DFT results

With PBE, we obtain for stishovite (SiO2) (P42/mnm) a V/N of 8.1 Å^3/atom. In experiments on it, the volume is 7.75 Å³/atom (diffraction).
With SevenNet-0 (machine-learned potential), we obtain for NiGeAs (F-43m) an incompressibility of 114 GPa.